{"compound": "Nb3AlCN3", "space_group": "Pmm2", "method": "r2SCAN", "heat of formation [eV per atom]": -1.0}
{"compound": "TiO2-II", "space_group": "Pbcn", "system": "(010) surface, 5.6 Å film", "observed": "bulk TiO2 (anatase, I41/amd): smallest direct gap = 3.5 eV", "method": "r2SCAN", "computed direct gap Eg,dir [eV]": 3.167}
{"compound": "MgO", "space_group": "Fm-3m", "system": "(001) surface, 17.0 Å film", "observed": "surface energy = 1.2 J/m² ((001) face, extrapolated to 0 K, cleavage or contact angle)", "method": "rigid-ion Morse (force field)", "γ_surf [J m-2]": 1.1}
{"compound": "trigonal Ga5AlP3Sb3", "space_group": "P3m1", "system": "neutral interstitial P, supercell size: 36 atoms, reference: pure elements", "method": "PBE", "remark": "doubtful", "ΔEf [eV]": 1.6}
{"compound": "rhombohedral In2NAs", "space_group": "R3m", "system": "(11-20) face, d_slab = 7.7 Å", "method": "PET-OMAD-S (machine-learned potential)", "γ_surf [J m-2]": 0.4}
{"compound": "IrRh2Co9", "space_group": "P-62m", "method": "PET-OMat-S (machine-learned potential)", "transverse sound velocity vt of the polycrystalline aggregate [km/s]": 3.137, "Debye temperature derived from elastic moduli [K]": 454.8}
{"compound": "TaNbN2", "space_group": "Imm2", "method": "PET-OMat-S (machine-learned potential)", "heat of formation [eV per atom]": -1.1}
{"compound": "Zn7CdS2Se2Te4", "space_group": "Pm", "method": "PBEsol", "computed energy gap [eV]": 0.4}
{"compound": "rhombohedral GeSi4C4Sn", "space_group": "R3m", "system": "B on the C site (site 3 of 4), 8.33% B substitution", "method": "MS2", "near-Fermi-level density of states (DOS, window half-width ≈ 0.4 eV) [states/eV per atom]": 0.069}
{"compound": "SrMgF4", "space_group": "Cmc21", "method": "HSE06", "computed largest energy gap near the Fermi level [eV]": 8.855, "computed energy gap between occupied and unoccupied states [eV]": 8.855}
{"compound": "Si8Ge7Sn", "space_group": "Cm", "method": "PBE", "cell parameter a [Å]": 6.931, "unit cell dimension b [Å]": 4.001, "c-axis lattice parameter [Å]": 26.24}
{"compound": "orthorhombic Cs2SnBr2I4", "space_group": "Imm2", "system": "(110) face, d_slab = 13.7 Å", "observed": "Cs2SnBr2I4 (alloy, Fm-3m): band gap = 1.4 eV (film, from diffuse reflectance spectra)", "method": "HSE06@PBE", "computed direct gap Eg,dir [eV]": 1.487}
{"compound": "trigonal Ga6PN5", "space_group": "P31m", "method": "r2SCAN", "volume per atom [A^3/atom]": 13}
{"compound": "rhombohedral Si2GeSn", "space_group": "R3m", "system": "(11-20) face, slab thickness 8.2 Å, H-passivated", "method": "PBEsol", "EA [eV]": 3.4}
{"compound": "cubic Si4Ge3C", "space_group": "P-43m", "method": "PBE", "near-Fermi-level density of states (DOS, window half-width ≈ 0.4 eV) [states/eV per atom]": 0.101}
{"compound": "Heusler VFe2Al", "system": "neutral vanadium-on-Fe antisite defect, supercell size: 32 atoms, reference: pure elements", "method": "PBEsol", "ΔEf [eV]": 1.4}